Calculated properties

[HSE06] ferroelectric LiTaO3 (space group R3c): theoretical band gap = 5.31 eV [experiment: band gap 4.53 eV (powder, diffuse reflectance)]
[rev-vdW-DF2] Cd5HgS5Te (space group P3m1), at 2 GPa: theoretical band gap = 0.00 eV
[HSE06+D3(BJ)] C16H12N2O8PtS4 (space group P-1) (remark: doubtful: the cell isn't fully relaxed): theoretical band gap = 1.96 eV
[HSE06] In2AlPSb2 (space group F222): theoretical band gap = 0.00 eV
[r2SCAN] ZnGeAs₂ (space group P-4m2): theoretical band gap = 0.00 eV [experiment: ZnGeAs2 (chalcopyrite, I-42d): band gap 1.16 eV]
[r²SCAN+rVV10] SnTe₂ (space group P6₃mc), +3% uniaxial strain along [0001], other dimensions held: theoretical band gap = 0.00 eV
[HISS] L21 TiRu₂Al: theoretical band gap = 0.00 eV
[RS-DDH] C34H16 (space group P21/c), -1.5% biaxial strain in the (001) plane (remark: doubtful: the step to a band edge, which was taken from another method's bands, may not hold here): theoretical band gap = 2.70 eV